When sphalerite-type CdSe ((001) plane strained biaxially by +0.5%) is calculated with bond-order (force field), the average volume per atom is 27.7 Å³ per atom. In the lab, unstrained CdSe (P63mc) shows a volume of 28.05 Å³/atom (diffraction). We ran GFN1-xTB (tight binding) on SiGe (Imm2) and found that its average volume per atom is 24.3 Å³ per atom. We ran LDA on TaPd₂ (Immm, no. 71) and found that its average volume per atom is 14.9 Å³ per atom. Experiment gives TaPd2 (Immm) a volume of 15.36 Å³/atom (diffraction). We ran PBEsol on RuRh (P3̄m1, no. 164) and found that its average volume per atom is 13.4 Å³ per atom. When BeZnS₂ (P3m1, no. 156) is calculated with SevenNet-0 (machine-learned potential), the average volume per atom is 17.4 Å³ per atom. We ran PET-OMAD-S+D3(BJ) (machine-learned potential) on GaAlSb2 (P-4m2) and found that its average volume per atom is 27.9 Å³ per atom. We ran PBE on B2 MgLa and found that its average volume per atom is 31.1 Å³ per atom. In the lab, it shows a volume of 31.05 Å³/atom (diffraction). We ran PBE on W₂CSi (P6̄m2, no. 187) and found that its average volume per atom is 12.7 Å³ per atom. When Cd₂HgSeTe₂ (I4̄m2, no. 119) is calculated with Stillinger-Weber (force field), the average volume per atom is 31.7 Å³ per atom. We ran MACE-MPA-0 (machine-learned potential) on B2 CaCd (Pm-3m) and found that its average volume per atom is 28.6 Å³ per atom. When hcp Ca (P6₃/mmc, no. 194) (relaxed from hcp) is calculated with MEAM (force field), the average volume per atom is 43.5 Å³ per atom. Experiment gives Ca (Fm-3m) a volume of 43.63 Å³/atom (299 K, diffraction). We ran rev-vdW-DF2 on MgLu (R-3m) and found that its average volume per atom is 25.3 Å³ per atom. In the lab, MgLu (Pm-3m) shows a volume of 25.33 Å³/atom (diffraction). When Pt₂Al₃ (P3̄m1, no. 164) (+0.5% uniaxial deformation along [0001]) is calculated with PBE, the average volume per atom is 16.5 Å³ per atom. We ran PET-OMAD-S (machine-learned potential) on Ti3NbC4 (Pm-3m) and found that its average volume per atom is 10.2 Å³ per atom. When α-TiAu is calculated with PET-OMAD-S (machine-learned potential), the average volume per atom is 16.4 Å³ per atom. Measurements on TiAu (Pm-3m) find a volume of 17.23 Å³/atom (diffraction). When B2 NiAl (Pm3̄m, no. 221) is calculated with PET-MAD-S 1.6 (machine-learned potential), the average volume per atom is 11.7 Å³ per atom. As measured, NiAl (Pm-3m) has a volume of 11.96 Å³/atom (diffraction). When InGa₂AlP₄ (P4̄m2, no. 115) is calculated with PBE+D3, the average volume per atom is 22.0 Å³ per atom. We ran r²SCAN on RuB2-type OsB₂ ((010) plane strained biaxially by +1.2%) and found that its average volume per atom is 9.3 Å³ per atom. As measured, unstrained OsB2 (Pmmn) has a volume of 9.18 Å³/atom (diffraction). We ran MACE-MPA-0+D3(BJ) (machine-learned potential) on KO₃Cl phase II and found that its average volume per atom is 17.5 Å³ per atom. In experiments on KO3Cl (P21/m), the volume is 17.05 Å³/atom (diffraction). We ran RPBE on KI (Fm-3m) (at 1 GPa) and found that its average volume per atom is 46.2 Å³ per atom. Experiment gives KI (Fm-3m) at ambient pressure a volume of 43.78 Å³/atom (diffraction). We ran PET-OMAD-S (machine-learned potential) on NaZnSb (P4/nmm) (+2% biaxial strain in the (001) plane) and found that its average volume per atom is 24.4 Å³ per atom. Measurements on unstrained NaZnSb (P4/nmm) find a volume of 24.61 Å³/atom (diffraction). We ran PET-MAD-S 1.6 (machine-learned potential) on WIr₂Cu (P4/mmm, no. 123) and found that its average volume per atom is 14.0 Å³ per atom. We ran r²SCAN on Ti₂CSn MAX phase (P6₃/mmc, no. 194) (-1% uniaxial deformation along [0001]) and found that its average volume per atom is 14.8 Å³ per atom. We ran PBEsol on body-centered cubic Ag and found that its average volume per atom is 16.8 Å³ per atom. In the lab, Ag (Fm-3m) shows a volume of 16.87 Å³/atom (diffraction).